Computed values

| crystal | symmetry | system | method | result | lab value |
|---|---|---|---|---|---|
| rock-salt SrTe | Fm-3m | under an applied pressure of 2 GPa | GGA-PBE | calculated smallest direct gap 2.421 eV | SrTe (Fm-3m) at ambient pressure: smallest direct gap = 3.6 eV (optical spectroscopy) |
| NiAsSe | P2_13 | - | GGA-PBEsol | density of states within about 0.4 eV of the Fermi level 0.477 states/eV per atom; shear modulus (Hill average) 63.10 GPa; Young's modulus (Hill average) 161.2 GPa; elastic constant C11 227.8 GPa; elastic constant C12 67.00 GPa; elastic constant C44 53.63 GPa | - |